With DFT-HSE06, we obtain for Ag₅Pd (Cmmm) (+2.4% biaxial strain in the (100) plane, other dimensions held) a calculated electronic band gap of 0.00 eV. With DFT-PBEsol, we obtain for O₂PbZr₂ (I4/mmm) a calculated electronic band gap of 0.00 eV. Calculations on SbO2F (Cc) with DFT (LDA) yield a calculated electronic band gap of 1.13 eV. Calculations on SiSn (P-6m2) with WC (remark: doubtful: the gap is so narrow that the bands may be crossed or inverted) yield a calculated electronic band gap of 0.06 eV. With DFT (LDA), we obtain for AlAs₄BIn₂ (R3m) a calculated electronic band gap of 0.00 eV. Calculations on ordered Ge₀.₅Si₀.₅C (P6̄m2) with revPBE0 yield a calculated electronic band gap of 2.94 eV. With DFT-PBEsol, we obtain for CoNiCuAl3 (P3m1) (+1.6% biaxial strain in the (11-20) plane) a calculated electronic band gap of 0.00 eV. Calculations on Co₃Fe₂Mn (P2/m) with TASK yield a calculated electronic band gap of 0.00 eV. With DFT-HSE06, we obtain for tetragonal calcium tungsten oxide a calculated electronic band gap of 5.70 eV. Calculations on CaIInO₂ (C2/m) with DFT-PBEsol yield a calculated electronic band gap of 1.78 eV. Calculations on GaLaOTe₂ (Pca2₁) with Hartree-Fock yield a calculated electronic band gap of 6.48 eV. Calculations on 1T-ZrTe2 (P-3m1) (+3% uniaxial strain along [11-20]) with rVV10 yield a calculated electronic band gap of 0.00 eV. Calculations on zinc-blende cadmium(II) sulfide (F4̄3m) (+0.8% uniaxial strain along [111]) with r2SCAN+D4 yield a calculated electronic band gap of 1.52 eV. In the lab, unstrained CdS (zincblende, F-43m) shows a band gap of 2.4 eV (300 K, direct). Calculations on SrPt2Cu3 (P6/mmm) (on the lattice of SrPt2Au3) with BEEF-vdW yield a calculated electronic band gap of 0.00 eV. Calculations on AsGe₂PSe₂ (P1̄) with DFT (LDA) yield a calculated electronic band gap of 0.24 eV. With DFT-r2SCAN, we obtain for As₂BaBi (C2/m) a calculated electronic band gap of 0.25 eV. With DFT-HSE06, we obtain for ordered InP₀.₈As₀.₂ (Imm2) a calculated electronic band gap of 1.16 eV. With evGW0@r2SCAN, we obtain for lithium gallium oxide (I4₁/amd) a calculated electronic band gap of 6.07 eV. When LiGaO2 (Pna21) is measured, the band gap is 5.6 eV (powder, optical band gap). Calculations on Rb3Li2I5 (Immm) with DFT-HSE06 yield a calculated electronic band gap of 4.51 eV. Calculations on RbNa2CuO2 (I4mm) (on the lattice of KNa2CuO2) with DFT-HSE06 yield a calculated electronic band gap of 3.37 eV. Calculations on Be₃S₅SeZn₃ (P3m1) (-2% biaxial strain in the (0001) plane) with DFT-HSE06 yield a calculated electronic band gap of 2.74 eV. With sX-LDA, we obtain for GeSbSe₃ (R3̄) (+0.5% uniaxial strain along [1-100]) a calculated electronic band gap of 0.36 eV. With DD-PBE0+SOC, we obtain for Ga4AlBN6 (R3) (at 4 GPa) a calculated electronic band gap of 4.50 eV. Calculations on HgCdSe2 (P3m1) with DFT-PBEsol yield a calculated electronic band gap of 0.00 eV.